Computed values

With LDA, we obtain for rhombohedral InCrO2 (No. 166) a calculated energy band gap of 0.0 eV. Calculations on Ta2V3 (Fmmm) (at 8 GPa) with r²SCAN yield a longest center-to-vertex distance in the Ta coordination polyhedron of 3.305 Å and a volume change of -3.774 %. With r²SCAN, we obtain for monoclinic BaAs2 (No. 11) a ΔHf of -0.9 eV per atom. Calculations on GaAlB2As4 (Amm2) with r²SCAN (remark: without LO-TO splitting) yield a maximum zone-center phonon frequency (no LO-TO splitting) of 613 cm⁻¹. With PET-OMAD-S (machine-learned potential), we obtain for tetragonal NaGaGeSe4 (No. 82) a K0 of 20 GPa. Experimentally, Mg2Si (Fm-3m) has a highest zone-centre phonon of 266.9 cm⁻¹ (300 K, infrared-active TO mode). With HSE, we obtain for antifluorite Mg2Si (remark: without LO-TO splitting) a maximum zone-center phonon frequency (no LO-TO splitting) of 282 cm⁻¹. With PET-MAD-S 1.6 (machine-learned potential), we obtain for KLiCdS2 (P3m1) a volume per atom of 23 Å³ per atom. With GGA-PBEsol, we obtain for PdB (Cmcm) (remark: without LO-TO splitting) a maximum zone-center phonon frequency (no LO-TO splitting) of 803 cm⁻¹. With MEAM (force field), we obtain for AlN (applied [1-100]–[11-20] shear of +3%) a strain energy of 1.705 meV atom⁻¹ and a tangential stress of 1.594 GPa. With LDA, we obtain for tetragonal Au4Al2Sn3BiSb2 (No. 121) a ΔHf of 0.0 eV per atom. With GGA-PBEsol, we obtain for MgCdH2O2F2 (Pm) a static relative permittivity of 8. Calculations on monoclinic BaAg2TiF8 (No. 10) (pressure: 4 GPa) with r²SCAN yield a longest center-to-vertex distance in the Ba coordination polyhedron of 2.724 Å and a volume change of -8.808 %. Calculations on monoclinic SrMgAsO4F (No. 15) (in the CaMgAsO4F lattice) with PBEsol+D3 yield a calculated energy band gap of 4.5 eV. With r²SCAN, we obtain for rhombohedral SrTaN2 (No. 166) (remark: without LO-TO splitting) a maximum zone-center phonon frequency (no LO-TO splitting) of 596 cm⁻¹. Calculations on trigonal Ti3Nb3Al2C4 (No. 156) with GGA-PBEsol yield a D(E) averaged from about 0.4 eV below to about 0.4 eV above EF of 0.327 states/eV per atom, a GH of 135.2 GPa, a Young's modulus E in the Hill approximation of 328.6 GPa, a second-order elastic constant C11 of 368.0 GPa, a second-order elastic constant C12 of 98.46 GPa and a second-order elastic constant C13 of 116.6 GPa. With GGA-PBEsol, we obtain for tetragonal Sc10CuAu (No. 139) a min. optical phonon freq. at Γ (imag. as negative) of 45.09 cm⁻¹. Calculations on tetragonal VPd2Au (No. 123) (+1.5% uniaxial deformation along [100], cell otherwise fixed) with AM05 yield a D(E) averaged from about 0.2 eV below to about 0.2 eV above EF of 0.887 states/eV per atom and a ⟨vF⟩ of 4.088 10⁵ m/s. With optPBE-vdW, we obtain for tetragonal HfIr2Cu (No. 123) a ΔHf of -0.6 eV per atom. Calculations on rhombohedral RbBaSrO6Br (No. 160) (in the RbBaSrO6I lattice) with evGW0@r2SCAN yield a calculated lowest direct bandgap of 3.591 eV. Calculations on LaPdZnSi2 (I-4m2) with r²SCAN yield a min. optical phonon freq. at Γ (imag. as negative) of 85.56 cm⁻¹. With r2SCAN+D3(BJ), we obtain for Mo3PtS7Te (P3m1) a volume per atom of 19 Å³ per atom. With GGA-PBEsol, we obtain for tetragonal NiCo2In3 (No. 123) a transverse wave speed cT in a polycrystalline solid of 2.423 km/s and a Debye temperature from elastic wave velocities of 330.0 K. With HSE, we obtain for β-Mg2V2O7 (uniaxial strain ∥ [100]: -0.8%) a calculated energy band gap of 4.3 eV. With HSE, we obtain for tetragonal CaMgSbH (No. 129) a calculated energy band gap of 0.8 eV. Calculations on tetragonal RhCu (No. 99) with PET-OMat-S (machine-learned potential) yield a K0 of 182 GPa. Calculations on monoclinic Sn2HfGeP4 (No. 8) with PET-MAD-S 1.6 (machine-learned potential) (remark: without LO-TO splitting) yield a maximum zone-center phonon frequency (no LO-TO splitting) of 408 cm⁻¹. Calculations on orthorhombic In2SeS (No. 31) with r²SCAN yield a hole conductivity effective mass (directional harmonic mean) of 0.555 m₀. Calculations on Ca2H3Br (P-3m1) with RPA@r2SCAN yield a ΔHf of -1.1 eV per atom. With MACE-MPA-0 (machine-learned potential), we obtain for Zr3RuAl3Sn2 (P-62m) a K0 of 97 GPa. Calculations on rhombohedral Rh2PtNiAl4 (No. 166) with GGA-PBEsol (remark: without LO-TO splitting) yield a maximum zone-center phonon frequency (no LO-TO splitting) of 335 cm⁻¹. Calculations on Cd2ZnO3 (Cc) (at 5 GPa) with HSE yield a calculated lowest direct bandgap of 1.284 eV. With HSE, we obtain for trigonal InGaAl4P6 (No. 156) a calculated lowest direct bandgap of 2.357 eV.